Simulation summary

Q: What does rSCAN give for B2NP (R3m)?
A: The hole mass (harmonic mean over directions) is 0.288 m_e.

Task: estimate the PET-OMAD-S (machine-learned potential) result for BaSrZr2O6 (Fm-3m) (at 16 GPa).
Answer: volume 13 Å³ per atom

Q: What does PET-MAD-S 1.6 (machine-learned potential) give for Sn2NF4Br (Pmmm)?
A: The volume is 21 Å³ per atom.

Task: estimate the PET-MAD-S 1.6 (machine-learned potential) result for Sc2In3GaN6 (Cm).
Answer: lowest optical phonon at the zone centre (negative if imaginary) -115.4 cm⁻¹

Task: estimate the DFT-PBE result for GdGa3O6 (Cm) (+3.6% biaxial strain in the (001) plane).
Answer: longest distance from O to its first shell of neighbours 2.335 Å and strain normal to the (001) plane -1.980 %

Q: What does DFT-PBE give for Sn2GeSeTe2 (P3m1) (+1.5% shear strain between [1-100] and [0001]) (remark: doubtful: the gap is so narrow that the bands may be inverted)?
A: The hole mass (harmonic mean over directions) is 0.089 m_e.

Q: What does HSE06@PBE give for CdSn2GeO4 (Cm)?
A: The calculated smallest direct gap is 1.284 eV.

Task: estimate the r2SCAN+D3(BJ) result for InGaSb2 (P3m1) (remark: doubtful).
Answer: elastic constant C44 21.78 GPa, Poisson's ratio (Hill average) 0.274, Vickers hardness (empirical estimate) 3.948 GPa, longitudinal speed of sound in a polycrystal 3.857 km/s, transverse speed of sound in a polycrystal 2.153 km/s and elastic Debye temperature 226.0 K

Task: estimate the DFT-PBE result for Cs2O (R-3m) (+3% shear strain between [0001] and [1-100]).
Answer: electron effective mass 0.39 electron masses

Task: estimate the AM05 result for Sc3InN4 (C2/m) (C2/m order with 38% unlike pairs) (remark: doubtful: it includes the strain energy of another functional's geometry).
Answer: energy relative to the C2/m order with 46% unlike pairs -1.224 meV/atom

Experimentally, CaMg2Sb2 (P-3m1) has a volume of 28.51 Å³/atom (diffraction).
Task: estimate the PET-OMAD-S+D3(BJ) (machine-learned potential) result for CaMg2Sb2 (P-3m1).
Answer: volume 26 Å³ per atom

Q: What does DFT (LDA) give for TaHfS2Se2 (P3m1)?
A: The density of states within about 0.2 eV of the Fermi level is 0.466 states/eV per atom.

Experimentally, TiO2 (P42/mnm) has a volume of 10.41 Å³/atom (diffraction).
Task: estimate the r2SCAN+D3(BJ) result for TiO2 (P6_222).
Answer: volume 20 Å³ per atom

Task: estimate the DFT-r2SCAN result for Zr3HfO8 (Pmmm).
Answer: lattice constant a 3.590 Å, lattice constant b 5.077 Å, lattice constant c 7.180 Å, density 7.361 g/cm³ and mean distance to the nearest neighbour 2.191 Å

Q: What does DFT-PBE give for CsCdClI2 (Pmmm) (remark: doubtful)?
A: The electron effective mass is 0.26 electron masses.

Task: estimate the DFT-PBEsol result for LaSrBi (Imm2).
Answer: density 6.884 g/cm³, mean distance to the nearest neighbour 3.366 Å, lattice constant a 4.785 Å, lattice constant b 4.895 Å, lattice constant c 17.94 Å and mean distance from the La site to its first shell of neighbours 3.442 Å